NiVTe2 (Pmna) was studied in r2SCAN+rVV10, where its maximum local magnetic moment equals 1.72 μ_B, its magnetic polarization J equals 0.00 T, its unsigned degree of spin polarisation at E_F equals 0.00 % and its ferromagnetic stabilization energy relative to the lowest competing magnetic order equals -48 meV per magnetic atom.
Within r2SCAN, Gd7Sc8RuO16 (Pm, No. 6) (remark: the magnetic order is undecided) is found to have a maximum local magnetic moment of 6.87 μ_B, a magnetic polarization J of 0.00 T and an unsigned degree of spin polarisation at E_F of 29 %.
Sc2NpO6 (P42/mnm, No. 136) was studied in r2SCAN, where its maximum local magnetic moment equals 1.02 μ_B, its magnetic polarization J equals 0.00 T and its ferromagnetic stabilization energy relative to the lowest competing magnetic order equals -1 meV per magnetic atom.
Ta2CoSi2 (C2/m, No. 12) was studied in r2SCAN, where its maximum local magnetic moment equals 0.61 μ_B, its magnetic polarization J equals 0.00 T, its unsigned degree of spin polarisation at E_F equals 0.00 % and its ferromagnetic stabilization energy relative to the lowest competing magnetic order equals -20 meV per magnetic atom.
Within r2SCAN, CaNbF6 (R-3m, No. 166) (remark: the magnetic order is undecided) is found to have a maximum local magnetic moment of 0.49 μ_B, a magnetic polarization J of 0.08 T and a ferromagnetic stabilization energy relative to the lowest competing magnetic order of 0.0 meV per magnetic atom.
Ba2NbF8 (Pnma, No. 62) was studied in r2SCAN (remark: the magnetic order is undecided), where its maximum local magnetic moment equals 0.50 μ_B and its magnetic polarization J equals 0.07 T.
Within r2SCAN, BiNi2ScO6 (R3, No. 146) is found to have a maximum local magnetic moment of 1.59 μ_B, a magnetic polarization J of 0.00 T and a ferromagnetic stabilization energy relative to the lowest competing magnetic order of -53 meV per magnetic atom.
CeFeSi (P4/nmm, No. 129) was studied in r2SCAN, where its maximum local magnetic moment equals 1.48 μ_B, its magnetic polarization J equals 0.00 T and its unsigned degree of spin polarisation at E_F equals 0.00 %.
Within r2SCAN, Mn2CoB2 (P4/mbm, No. 127) is found to have a maximum local magnetic moment of 2.78 μ_B, a magnetic polarization J of 1.78 T, an unsigned degree of spin polarisation at E_F of 48 % and a ferromagnetic stabilization energy relative to the lowest competing magnetic order of 95 meV per magnetic atom.
Within r2SCAN, Mn2Fe3Al3 (Immm, No. 71) is found to have a maximum local magnetic moment of 3.37 μ_B, a magnetic polarization J of 0.00 T and an unsigned degree of spin polarisation at E_F of 0.00 %.
Within r2SCAN, GdAg3Se3 (R-3, No. 148) is found to have a maximum local magnetic moment of 6.98 μ_B, a magnetic polarization J of 0.00 T and a ferromagnetic stabilization energy relative to the lowest competing magnetic order of -3 meV per magnetic atom.
Sc5Ru (C2/m, No. 12) was studied in r2SCAN, where its maximum local magnetic moment equals 0.60 μ_B, its magnetic polarization J equals 0.00 T, its unsigned degree of spin polarisation at E_F equals 0.00 % and its ferromagnetic stabilization energy relative to the lowest competing magnetic order equals -18 meV per magnetic atom.
Within r2SCAN+U, Sr7Cu8CoO16 (Cm, No. 8) (remark: the magnetic order is undecided) is found to have a maximum local magnetic moment of 2.61 μ_B, a magnetic polarization J of 0.08 T and a ferromagnetic stabilization energy relative to the lowest competing magnetic order of 1 meV per magnetic atom.
FeGaO3 (R-3, No. 148) was studied in HSE06, where its maximum local magnetic moment equals 3.99 μ_B, its magnetic polarization J equals 0.00 T and its ferromagnetic stabilization energy relative to the lowest competing magnetic order equals -11 meV per magnetic atom. Experimentally, FeGaO3 (Pna21) has an ordered moment of 3.9 μB (for Fe, Fe1 site). Experimentally, FeGaO3 (orthorhombic Pc2_1n, Pna21) has a saturation moment per atom of 0.09 μB (ceramic, 5 K, vibrating sample magnetometry).
Within r2SCAN+U, Cu3VO6 (Cmc21, No. 36) is found to have a maximum local magnetic moment of 0.64 μ_B, a magnetic polarization J of 0.00 T and a ferromagnetic stabilization energy relative to the lowest competing magnetic order of -2 meV per magnetic atom.
KGdSe4 (P4/nbm, No. 125) was studied in r2SCAN, where its maximum local magnetic moment equals 7.02 μ_B, its magnetic polarization J equals 0.00 T and its ferromagnetic stabilization energy relative to the lowest competing magnetic order equals -3 meV per magnetic atom.
Within r2SCAN, Ca4AuZr3V8O32 (Cm, No. 8) (remark: the magnetic order is undecided) is found to have a maximum local magnetic moment of 0.50 μ_B, a magnetic polarization J of 0.02 T and a ferromagnetic stabilization energy relative to the lowest competing magnetic order of 0.0 meV per magnetic atom.
Within r2SCAN, ScCoNiSn (F-43m, No. 216) is found to have a maximum local magnetic moment of 1.58 μ_B, a magnetic polarization J of 0.38 T, an unsigned degree of spin polarisation at E_F of 48 % and a ferromagnetic stabilization energy relative to the lowest competing magnetic order of 30 meV per magnetic atom.
alpha-CoSO4 was studied in r2SCAN, where its maximum local magnetic moment equals 2.56 μ_B, its magnetic polarization J equals 0.00 T and its ferromagnetic stabilization energy relative to the lowest competing magnetic order equals -12.3 meV per magnetic atom. Experimentally, it has an ordered moment of 3.3 μB (CrVO4 type, for Co).
Within r2SCAN, Cs2RuO4 (Pnma, No. 62) is found to have a maximum local magnetic moment of 0.79 μ_B, a magnetic polarization J of 0.00 T and a ferromagnetic stabilization energy relative to the lowest competing magnetic order of -3 meV per magnetic atom.
ThCr2Si2C (P4/mmm) was studied in r2SCAN (remark: the magnetic order is undecided), where its maximum local magnetic moment equals 1.40 μ_B, its magnetic polarization J equals 0.00 T, its unsigned degree of spin polarisation at E_F equals 0.00 % and its ferromagnetic stabilization energy relative to the lowest competing magnetic order equals -1 meV per magnetic atom.
La3YCu28O48 (Fm-3, No. 202) was studied in r2SCAN+U (remark: the magnetic order is undecided), where its maximum local magnetic moment equals 0.85 μ_B and its magnetic polarization J equals 0.00 T.
Within r2SCAN+rVV10, MnCd15Sn16As24P8 (P1, No. 1) is found to have a maximum local magnetic moment of 4.10 μ_B, a magnetic polarization J of 0.00 T and a ferromagnetic stabilization energy relative to the lowest competing magnetic order of -1 meV per magnetic atom.
NbFe3Al2 (C2/m) was studied in r2SCAN, where its maximum local magnetic moment equals 2.29 μ_B, its magnetic polarization J equals 0.00 T and its unsigned degree of spin polarisation at E_F equals 0.00 %.
V8Co (C2/m, No. 12) was studied in r2SCAN (remark: the magnetic order is undecided), where its maximum local magnetic moment equals 0.61 μ_B, its magnetic polarization J equals 0.11 T and its unsigned degree of spin polarisation at E_F equals 25 %.
Within r2SCAN, MgHf2Ni9 (P4/mmm, No. 123) is found to have a maximum local magnetic moment of 0.55 μ_B, a magnetic polarization J of 0.10 T, an unsigned degree of spin polarisation at E_F of 71 % and a ferromagnetic stabilization energy relative to the lowest competing magnetic order of 5 meV per magnetic atom.
Within r2SCAN, HfMnNi6 (P63/mmc, No. 194) is found to have a maximum local magnetic moment of 3.68 μ_B, a magnetic polarization J of 0.68 T, an unsigned degree of spin polarisation at E_F of 28 % and a ferromagnetic stabilization energy relative to the lowest competing magnetic order of 154 meV per magnetic atom.
Within r2SCAN+rVV10, Co2TaGa (Fm-3m, No. 225) is found to have a maximum local magnetic moment of 1.15 μ_B, a magnetic polarization J of 0.46 T, an unsigned degree of spin polarisation at E_F of 100 % and a ferromagnetic stabilization energy relative to the lowest competing magnetic order of 132 meV per magnetic atom.
Al16Ti7OsO40 (Fmm2) was studied in r2SCAN (remark: the magnetic order is undecided), where its maximum local magnetic moment equals 0.93 μ_B, its magnetic polarization J equals 0.04 T and its ferromagnetic stabilization energy relative to the lowest competing magnetic order equals 0.0 meV per magnetic atom.
CaRuO4 (Cmcm) was studied in r2SCAN, where its maximum local magnetic moment equals 0.58 μ_B, its magnetic polarization J equals 0.00 T, its unsigned degree of spin polarisation at E_F equals 0.00 % and its ferromagnetic stabilization energy relative to the lowest competing magnetic order equals -25 meV per magnetic atom.
RbCr3O8 (C2/m, No. 12) was studied in HSE06, where its maximum local magnetic moment equals 2.37 μ_B, its magnetic polarization J equals 0.00 T and its ferromagnetic stabilization energy relative to the lowest competing magnetic order equals -7 meV per magnetic atom.
Within r2SCAN, Sm3Co2Ge3 (Cmcm, No. 63) (remark: 4f moments left out) is found to have a maximum local magnetic moment of 1.43 μ_B, a magnetic polarization J of 0.00 T, an unsigned degree of spin polarisation at E_F of 0.00 % and a ferromagnetic stabilization energy relative to the lowest competing magnetic order of -9 meV per magnetic atom.